Q: What does BEEF-vdW give for CuMgP₂O₇ (space group No. 15)?
A: The largest spin moment on one atom is 0.662 μB.

Task: estimate the r2SCAN+rVV10 result for chromium substituting for platinum in PtCu₃ (space group No. 221) (site fraction 1/8).
Answer: substitution energy 1.19 eV

Task: estimate the r2SCAN+SOC result for a neutral missing titanium atom (next to 6 N) in Ti₄NbCN₄ (space group No. 166) (40-atom host supercell).
Answer: density of states within about 0.4 eV of the Fermi level 0.326 states/eV per atom

Q: What does r2SCAN give for a neutral Sb vacancy (site 1 of 2) in In5AsSb4 (space group C2/m) (30-atom cell)?
A: The density of states within about 0.4 eV of the Fermi level is 0.468 states/eV per atom.

Q: What does r2SCAN give for the (001) surface of NiCu (space group C2/m) (7.7 Å film)?
A: The density of states within about 0.2 eV of the Fermi level is 0.966 states/eV per atom, the spin polarisation near the Fermi level is -62.97 % and the largest spin moment on one atom is 0.580 μB.

Q: What does vdW-DF3-opt2 give for WPtAu (space group P4/nmm)?
A: The density of states within about 0.2 eV of the Fermi level is 0.430 states/eV per atom.

Task: estimate the HSE06 result for chromium substituting for titanium in tetragonal lead titanate (site fraction 1/8).
Answer: calculated gap between filled and empty levels 1.497 eV, net spin moment of the cell 2 μB and largest spin moment on one atom 2.080 μB

Task: estimate the PBEsol result for the (100) surface of Ta₂Au (space group No. 69) (film 9.1 angstroms in thickness).
Answer: work function 4.20 eV

Task: estimate the PBEsol result for the (010) surface of WPt2 (space group Immm) (5.9 Å film).
Answer: density of states within about 0.2 eV of the Fermi level 1.317 states/eV per atom

Task: estimate the PBEsol result for aluminum substituting for indium (site 3 of 3) in Sc₃In₅ (space group No. 65) (site fraction 1/20).
Answer: substitution energy 0.15 eV

Task: estimate the r2SCAN result for sodium substituting for lithium in Li₂Sn₂Se₃ (space group No. 2) (site fraction 1/10) (remark: doubtful: the cells may differ in a second way, such as a distortion that only some of them made, so their differences needn't come from the stated change).
Answer: calculated widest gap near the Fermi level 0.664 eV and calculated gap between filled and empty levels 0.664 eV

Task: estimate the PBEsol result for ruthenium substituting for titanium in LiNbO3-type magnesium titanate (space group No. 161) (site fraction 1/8).
Answer: net spin moment of the cell 2 μB

Q: What does PBEsol give for V₂FeGa (space group No. 40)?
A: The density of states within about 0.4 eV of the Fermi level is 0.748 states/eV per atom.

Task: estimate the TASK result for Se substituting for Sb in GaAl5As5Sb (space group P3m1) (1 in 4).
Answer: calculated widest gap near the Fermi level 1.510 eV and calculated gap between filled and empty levels 0.000 eV

Task: estimate the HSE06 result for oxygen substituting for nitrogen (site 2 of 3) in Ca₂MoN₃ (space group No. 2) (site fraction 1/18).
Answer: calculated gap between filled and empty levels 0.000 eV

Task: estimate the HSE06 result for the (110) surface of ScZr₃Cu₄ (space group No. 123) (film 6.8 angstroms in thickness).
Answer: calculated band gap 0.00 eV

Task: estimate the r2SCAN result for the (010) surface of TaRuSi (space group No. 11) (film 3.7 angstroms in thickness).
Answer: surface energy 2.61 J/m²

Q: What does r2SCAN-L give for Ag₄GeSb₃Te₈ (space group No. 166)?
A: The density of states within about 0.4 eV of the Fermi level is 0.287 states/eV per atom.

Task: estimate the r2SCAN result for the (110) surface of Au₈Ge (space group No. 139) (film 12.3 angstroms in thickness).
Answer: density of states within about 0.2 eV of the Fermi level 0.280 states/eV per atom

Task: estimate the r2SCAN+D3(BJ) result for W₂N₃ (ditungsten trinitride) (space group No. 194).
Answer: lattice constant a 2.888 Å, lattice constant c 15.38 Å, density 12.24 g/cm³, mean distance to the nearest neighbour 2.045 Å and mean spacing of the layers 7.692 Å
Experimentally, W2N3 (P63/mmc) has a = 2.89, c = 15.286 Å.

Q: What does r2SCAN give for a neutral phosphorus antisite on the arsenic site in Zr₂NiAsP (space group No. 194) (30-atom host supercell)?
A: The mean outward shift of the defect site's first shell of neighbours is -0.071 Å and the largest shift of a host atom is 0.071 Å.

Task: estimate the PBEsol result for a (001) film of Sc5Si2Te2 (about 11 Å thick (on the ordered crystal's own axes), with Ga for the outermost Sc).
Answer: mean distance to the nearest neighbour 2.688 Å, height between the outermost atoms 9.543 Å and distance from a replaced site to the nearest atom of the rest of the film 2.556 Å

Q: What does HSE03 give for zinc substituting for aluminum in Ti₃Al (trititanium aluminide) (space group No. 139) (site fraction 1/9)?
A: The density of states within about 0.4 eV of the Fermi level is 0.772 states/eV per atom.

Task: estimate the r2SCANh result for Cu₄Zn₂Si₂TeSe₇ (space group No. 1) (closely spaced dopants) (remark: doubtful: it includes the strain energy of another functional's geometry).
Answer: interaction energy of the pair (negative for attraction) 0.143 eV